First-principles data

crystal, space group, case, experiment, theory, remark, result
lead monosulfide (PbS), P21/m, -, "PbS (Fm-3m): cohesive energy 574.2 kJ/mol (standard enthalpy of atomisation at 298 K); PbS (galena, Fm-3m): density 7.58 g/cm³ (298 K, approximate)", r²SCAN, -, density 4.29 g/cm³; cohesive energy 3.46 eV/atom
KLiCdS2, I-4m2, -, -, r2SCAN+rVV10, -, volume 23 Å³/atom
manganese(III) arsenate (MnAsO4), Cmmm, -, -, r2SCAN+U, -, energy of formation -1.7 eV/atom
LaGa2Al2, I4/mmm, -, -, r²SCAN, -, volume 20 Å³/atom
GdPd8Bi, P4/m, -, -, r²SCAN, -, shear modulus 35 GPa; Young's modulus 97 GPa
LaCoNi4, P6/mmm, -, -, r²SCAN, -, density 8.53 g/cm³; energy above competing phases 63 meV/atom; cohesive energy 4.69 eV/atom; states at Fermi level 0.95 per eV per atom
Ti2IrAu, I4/mmm, treated as non-magnetic, -, r²SCAN, -, energy of formation -0.6 eV/atom
NaTbO2, C2/m, -, -, r²SCAN, 4f moments left out, net moment 0.0 μB/atom
LuOF, F-43m, -, -, r²SCAN, -, energy of formation -4.1 eV/atom
wurtzite MgTe, P63mc, -, "formation enthalpy -208 kJ/mol (powder, tabulated experimental enthalpy)", r2SCAN+rVV10, -, energy of formation -1.0 eV/atom
CsRbWO4, Pnma, -, -, HSEsol, -, volume 21 Å³/atom
ordered Na0.5Li0.5GdO2, P21, -, -, r²SCAN, -, shear modulus 47 GPa; Young's modulus 122 GPa
B2 ScPd, -, -, -, r²SCAN, -, shear modulus 40 GPa; Young's modulus 107 GPa
LaRuI, P-3m1, -, -, r2SCAN+rVV10, -, net moment 0.2 μB/atom
CoTeO4, P21/c, -, -, r2SCAN+U, -, largest atomic moment 2.62 μB; magnetisation 0.00 T; lead of parallel spins over the best other order -12 meV per magnetic atom
V8O7F2, P-3m1, element: V, -, r2SCAN+U+V (U and V by linear response), -, largest moment of an atom by r2SCAN+U+V 2.31 μB
vacancy-ordered double perovskite Rb2PdCl6, Fm-3m, -, -, r2SCAN+rVV10, -, computed band gap 1.4 eV
Li2BeGeO4, Pc, -, -, r²SCAN, -, density 3.55 g/cm³; energy above competing phases -26 meV/atom; cohesive energy 5.14 eV/atom
MnVSe2, P-3m1, -, -, HSE, -, computed band gap 2.7 eV
Cs3AcBr6, R-3c, -, -, HSE, -, computed least direct gap 5.92 eV
TiSi2C3, R3m, -, -, GGA-PBE, -, net moment 0.0 μB/atom
BaAuRuO5, Imma, -, -, r²SCAN, -, density 7.48 g/cm³; energy above competing phases 30 meV/atom; cohesive energy 4.69 eV/atom
manganese(II) selenite (MnSeO3), R-3, -, "MnSeO3 (P21/c): volume 14.76 Å³/atom (293 K, diffraction)", r2SCAN+U, -, volume 14 Å³/atom
Yb2In, Pnma, -, -, r²SCAN, -, shear modulus 20.8 GPa; Young's modulus 52 GPa
EuCr2As2, I4/mmm, -, -, r²SCAN, -, largest atomic moment 6.81 μB; magnetisation 0.00 T; size of the spin polarisation at Fermi level 0.0 %; lead of parallel spins over the best other order -181 meV per magnetic atom
GdTa2Ge2, I4/mmm, -, -, r²SCAN, -, net moment 1.4 μB/atom
LaMn3V4O12, Im-3, "double counting: following, kelvin: 600", -, PBEsol+DMFT at 600 K, -, "magnetic ions' share of the states at the poorer edge of the gap by DMFT, taken as 0 if there is no gap or a wide band sets it 83 %; mean lasting moment of the Mn atoms by DMFT 4.0 μB"
K3OsN3, Cmcm, -, -, r²SCAN, -, net moment 0.0 μB/atom
CaCoC2H, Amm2, -, -, r²SCAN, -, net moment 0.0 μB/atom
K4RhO4, I4/m, -, -, r²SCAN, -, volume 18 Å³/atom
LiMoF4, Pbcn, -, -, r2SCAN+U, -, density 4.18 g/cm³; energy above competing phases 12 meV/atom
rubidium tetrachlorocuprate(II) (Rb2CuCl4), Cmce, -, -, r2SCAN+rVV10, the magnetic order is undecided, largest atomic moment 0.59 μB; magnetisation 0.06 T; lead of parallel spins over the best other order 0.0 meV per magnetic atom